First-principles data

We ran r2SCAN on LiRh2Si2 (space group P4/mbm) and found that its bulk modulus is 180 GPa.
When LiCuAl2S4 (space group Pmn21) is calculated with r2SCAN, the bulk modulus is 66 GPa.
We ran r²SCAN+U on LiFeO2 (space group Pnma) and found that its bulk modulus is 151 GPa. In experiments on LiFeO2 (disordered rock salt, Fm-3m), the bulk modulus is 152.8 GPa (300 K, synchrotron powder XRD).
When N3Sc2Ta (space group P63/mmc) is calculated with r2SCAN, the bulk modulus is 266 GPa.